r2SCAN run on Ti6Bi2N(0001) slab (P-3m1, trigonal), t_film = 4.8 Å finished: density of states within about 0.2 eV of the Fermi level = 1.302 states/eV per atom
HSE06 run on In2Al5AsSb6 (Imm2), neutral As-on-In antisite (next to 2 As and 2 Sb), 28-atom cell finished: theoretical widest gap near the Fermi level = 0.513 eV, theoretical gap between filled and empty levels = 0.513 eV
r2SCAN run on Hf3SnN2 (P63/mmc, hexagonal), neutral Va_Sn center, 36-site supercell finished: density of states within about 0.4 eV of the Fermi level = 0.339 states/eV per atom
PET-OMAD-S (machine-learned potential) run on Ag2Zn8Ga(001) slab (C2/m, monoclinic), t_film = 19.0 Å finished: surface energy = 1.1 J/m²
r²SCAN+D3(BJ) run on ScPoBr (Pmmn, orthorhombic), free-standing 2D crystal, thickness 1 layer finished: ionization energy = 4.9 eV
PBEsol run on Mg5STe4 (I-4m2), (100) surface, 4.5 Å film (remark: doubtful: the cells may differ in a second way, such as a distortion that only some of them made, so their differences needn't come from the stated change) finished: ionization energy = 5.4 eV
RPA@r²SCAN run on NbMo2C3 (P-62c, hexagonal) finished: formation energy = -0.2 eV per atom
LDA run on IrIn2(101) slab (I4/mcm, tetragonal), t_film = 12.8 Å finished: density of states within about 0.2 eV of the Fermi level = 0.529 states/eV per atom
HSE06 run on magnesium orthovanadate(0001) slab (R-3m, rhombohedral), t_film = 9.1 Å finished: theoretical band gap = 3.0 eV; vs expt.: bulk Mg3V2O8 (Cmce): optical gap 3.85 eV (fundamental absorption boundary, optical absorption)
HSE06 run on Al6C3N2 (R-3m), H substituting for N, 1 in 8 finished: theoretical widest gap near the Fermi level = 1.184 eV, theoretical gap between filled and empty levels = 1.184 eV
HSE06 run on SrAgVTe3(100) slab (P21/m, monoclinic), t_film = 7.6 Å finished: ionization energy = 5.0 eV
r2SCAN run on Ru2B3 (P63/mmc, hexagonal), Nb_Ru center, site fraction 1/16 finished: density of states within about 0.4 eV of the Fermi level = 0.221 states/eV per atom
vdW-DF-C09 run on La6IrCo (R-3), (10-10) surface, 7.8 Å film finished: work function = 1.7 eV
TM run on A15 Cr3Ge, Cd_Ge center, site fraction 1/8 finished: substitution energy = 3.3 eV
HLE17 run on Rb3K3Cd6AsP5 (P31m, trigonal) finished: theoretical band gap = 0.6 eV
PBEsol run on SrCaTi2O6 (I-42m), (100) surface, 10.8 Å film finished: surface energy = 1.0 J/m²
r2SCAN run on V5GaB2 (I4/mcm, tetragonal), neutral H_i center, 32-site supercell finished: largest shift of a host atom = 0.028 Å
HSE06 run on Ti2Ir3Rh3 (P-6m2, hexagonal), Mn_Ti center (site 2 of 2), site fraction 1/6 finished: density of states within about 0.4 eV of the Fermi level = 0.535 states/eV per atom, spin polarisation near the Fermi level = 0.00 %, net spin moment of the cell = 4.029 μB, largest spin moment on one atom = 4.181 μB
LDA run on h-boron nitride (P63/mmc, hexagonal) finished: volume = 9 Å³ per atom; vs expt.: volume 9.04 Å³/atom (diffraction)
r²SCAN+D3(BJ) run on CuAsSe2 (Pnma, orthorhombic) finished: theoretical smallest direct gap = 0.389 eV
MACE-MPA-0 (machine-learned potential) run on Cu2AlTeSe2(100) slab (Cmc21, orthorhombic), t_film = 11.8 Å finished: surface energy = 0.2 J/m²
HSE06 run on wurtzite InAs (P63mc), Cr substituting for In, 1 in 18 finished: net spin moment of the cell = 3 μB, largest spin moment on one atom = 3.401 μB
PBEsol run on ruthenia (P42/mnm, tetragonal) finished: density of states within about 0.4 eV of the Fermi level = 0.684 states/eV per atom
HISS run on Nb2MoRu (Fm-3m) finished: density of states within about 0.4 eV of the Fermi level = 0.254 states/eV per atom
r2SCAN run on ordered Hf0.75Ti0.25N (C2/m, monoclinic) finished: lattice constant a = 10.01 Å, lattice constant b = 4.467 Å, lattice constant c = 8.939 Å
optB88-vdW run on ordered Hf0.5Zr0.5C (P-3m1, trigonal) finished: density of states within about 0.4 eV of the Fermi level = 0.153 states/eV per atom
r2SCAN run on Ca2SnO4 (Pbam), Rh substituting for Ca, 1 in 8 finished: net spin moment of the cell = 3.001 μB, largest spin moment on one atom = 2.323 μB
r²SCAN+D3(BJ) run on 2H-tungsten(IV) sulfide finished: lattice constant a = 3.169 Å, lattice constant c = 12.40 Å; vs expt.: a = 3.154 Å (2H)
mTASK run on SnSSe (C2/m), sheet, 1 layer finished: electron affinity = 4.7 eV
SevenNet-0 (machine-learned potential) run on HfTiGe (P31m, trigonal), Ta_Hf center, site fraction 1/9 finished: substitution energy = 0.6 eV
r²SCAN+SOC run on TaNb6 (I4/mmm), neutral Ta-on-Nb antisite (site 2 of 3), 35-atom cell, Ta-rich finished: formation energy = 0.0 eV
r2SCAN run on Mn3Ge2(10-11) slab (R-3m, rhombohedral), t_film = 12.6 Å finished: magnetic moment = 1.8 μB per atom